Calculated properties

Formula & Symmetry & System & Method & Remark & Result & expt. \\
\hline
ordered Ge$_{0.8125}$Sn$_{0.1875}$ & Cm & - & GGA-PBE & - & mean distance from the Sn site to its 4 nearest neighbours 2.639 Å & - \\
Al$_8$BC$_5$ & R-3m & -0.8% [0001] uniaxial strain & GGA-PBEsol & - & calculated band gap 0.0 eV & - \\
CsCl-type CsBr & - & - & PET-MAD-S 1.6 (machine-learned potential) & - & volume 40 Å³ per atom & - \\
Ba3Sn2Te7 & I4/mmm & at 0.5 GPa & r²SCAN & doubtful & density of states within about 0.4 eV of the Fermi level 0.303 states/eV per atom & - \\
CoAg$_2$Al & P3m1 & ferromagnetic & GGA-PBE & - & calculated band gap 0.0 eV & - \\
InGaN2 & P-4m2 & -2% uniaxial strain along [100] & GGA-PBEsol & - & volume 13 Å³ per atom & - \\
GeBi$_3$SbTe$_7$ & P3m1 & -0.75% biaxial strain parallel to (0001) & LDA & - & calculated smallest direct gap 0.343 eV & - \\
Cd$_2$Zn$_3$S$_3$Se$_2$ & R3m & (0001) in-plane biaxial strain of +1.6%, no out-of-plane cell relaxation & LDA & - & mean distance to the nearest neighbour 2.421 Å; shortest distance from Zn to its first shell of neighbours 2.302 Å; longest distance from Zn to its first shell of neighbours 2.449 Å & - \\
KNaGeF$_6$ & F-43m & - & SCAN & - & lowest optical phonon at the zone centre (negative if imaginary) 52.59 cm⁻¹ & - \\
NiCu$_2$Al & F-43m & external pressure of 1.5 GPa & EAM (force field) & - & volume 13 Å³ per atom & - \\
TaWO$_4$ & P-42$_1$m & -3% [100] uniaxial strain & PET-OMat-S (machine-learned potential) & - & volume 12 Å³ per atom & - \\
ZrSn$_3$S$_4$Se$_4$ & P3m1 & (0001) in-plane biaxial strain of +2.4%, no out-of-plane cell relaxation & LAK & - & mean electron mass 0.60 electron masses & - \\
MgCuZn$_4$O$_6$ & P3m1 & - & MACE-MPA-0 (machine-learned potential) & without LO-TO splitting & top optical phonon 533 cm⁻¹ & - \\
K$_3$CO$_3$F & R-3c & - & GGA-PBE & - & volume 17 Å³ per atom & volume = 16.27 Å³/atom (diffraction) \\
In$_6$P$_4$SbAs & Cm & - & GGA-PBEsol & - & mean distance from the In site to its 4 nearest neighbours 2.608 Å & - \\
PbZn$_5$S$_6$ & P3m1 & - & PBEsol+U & - & calculated band gap 0.5 eV & - \\